Calculated properties

Q: What does HSE06 give for a (10-10) film of GdPt2In (about 8 Å thick, with Y for the outermost Gd)?
A: The electron work function is 3.89 eV.

Task: estimate the r2SCAN result for MgSc5 (space group P-6m2).
Answer: lattice parameter a 3.304 Å and unit-cell parameter c 15.79 Å

Q: What does HSE06 give for a (110)-cut slab of Y2NiIn (around 7 Å in thickness, indices relative to the ordered structure's axes, outermost In exchanged for Mg)?
A: The electron work function is 3.37 eV.

As measured, ZrSe2 (P-3m1) has an electron affinity of 5.02 eV ((001) face, photoemission threshold minus known band gap).
Q: What does rev-vdW-DF2 give for the (100) surface of ZrSe2 (space group Pca21) (6.7 Å film)?
A: The electron affinity is 3.67 eV.

Q: What does r2SCAN give for the neutral H interstitial in ordered CdS0.25Se0.75 (space group C2/m, no. 12) (32-atom simulation cell)?
A: The max. displacement of host atoms is 0.349 Å.

Task: estimate the r²SCAN+rVV10+SOC result for Zr substituting for Hf (14-fold site) in Hf4NiGe4 (space group C2/m) (1 in 12) (remark: doubtful: it includes the strain energy of another functional's geometry).
Answer: ΔE_sub -0.30 eV

Q: What does PBEsol give for a neutral Ga-on-As antisite (next to 2 Al and 2 Ga) in Ga4Al3As7 (space group R3) (56-atom cell, from the pure elements) (remark: doubtful)?
A: The formation energy is 2.53 eV.

Q: What does r²SCAN+D3(BJ) give for ordered VSnS2.5Se1.5 (space group Cm, no. 8)?
A: The formation energy per atom is -0.68 eV atom⁻¹.

When bulk EuPtGe (P213) is measured, the band gap is 0 eV (metallic, no gap).
Task: estimate the HISS result for the (001) EuPtGe surface (space group P213, no. 198) (d_slab = 9.7 Å).
Answer: theoretical energy gap 0.00 eV

Q: What does HSE06 give for the (100) Zn6S5Te surface (space group C2, no. 5) (d_slab = 17.4 Å)?
A: The theoretical energy gap is 2.85 eV.

Q: What does optB88-vdW give for the (10-10) Nb2ZnAl3 surface (space group P63/mmc, no. 194) (d_slab = 8.9 Å)?
A: The density of states N(E) averaged over approximately EF ± 0.2 eV is 0.580 states/eV per atom.

Q: What does r2SCAN give for ordered In0.375Al0.625P (space group R3m, no. 160)?
A: The theoretical largest gap near EF is 1.543 eV and the theoretical highest occupied to lowest unoccupied eigenvalue gap is 1.543 eV.

Task: estimate the r2SCAN result for the (001) surface of Cu4MnTe4 (space group I-42m) (17.7 Å film).
Answer: electron work function 4.64 eV

Q: What does r2SCAN give for Mo replacing Nb in Nb2Pd (space group Fmmm, no. 69) (1 in every 18 substituted)?
A: The lattice parameter a is 3.595 Å, the b lattice parameter is 4.266 Å, the unit-cell parameter c is 13.06 Å, the avg. dopant–NN distance (12 neighbors) is 2.880 Å and the volume change per atom is -0.536 %.

In experiments on Rb2Te5 (C2/m), a = 12.144, b = 9.124, c = 5.75 Å (experimental cell quoted from ICSD 30734, on the paper's own axes).
Task: estimate the HSE06 result for Rb2Te5 (space group C2/m, no. 12).
Answer: lattice parameter a 11.74 Å, b lattice parameter 9.350 Å, unit-cell parameter c 5.788 Å, crystallographic density Dx 4.724 g/cm3, mean distance to the closest neighbouring atom 3.080 Å and lattice angle β of the conventional cell 116.5 °

Task: estimate the PBEsol result for the (10-10) PtAgBi2 surface (space group P-3m1, no. 164) (d_slab = 7.7 Å) (remark: doubtful).
Answer: electron work function 4.25 eV

Q: What does GAM give for Sb replacing Se (next to 3 Cd and 1 Hg) in Cd4Hg3S5Se2 (space group Cm, no. 8) (1 in every 6 substituted)?
A: The ΔE_sub is 1.90 eV.

Task: estimate the PBEsol result for Ga replacing Sn (site 1 of 4) in ordered PbSnS1.75Se0.25 (space group Pm, no. 6) (1 in every 8 substituted).
Answer: theoretical highest occupied to lowest unoccupied eigenvalue gap 0.000 eV

Task: estimate the r²SCAN+SOC result for the (010) Au2GaTe3 surface (space group Cc, no. 9) (d_slab = 19.7 Å).
Answer: density of states N(E) averaged over approximately EF ± 0.2 eV 0.441 states/eV per atom

Task: estimate the HISS result for the (100) BaIrRhP2 surface (space group I-4m2, no. 119) (d_slab = 7.8 Å).
Answer: theoretical energy gap 0.00 eV

Q: What does PBEsol give for a (0001) film of Co (about 15 Å thick, with Cu for the outermost Co)?
A: The magnetization M is 1.53 μ_B/atom.

Q: What does PBEsol give for Ni2CuAl4 (space group R-3m, no. 166)?
A: The frequency of the lowest Γ-point optical mode (negative values denote imaginary frequencies) is 124.7 cm^-1.

Q: What does MS0 give for SrCa2YSe4 (space group P2/m, no. 10)?
A: The density of states N(E) averaged over approximately EF ± 0.4 eV is 0.268 states/eV per atom.

Q: What does PET-MAD-S 1.6 (machine-learned potential) give for ordered Pt5Se0.5S3.5 (space group P1, no. 1)?
A: The formation energy per atom is -0.42 eV atom⁻¹.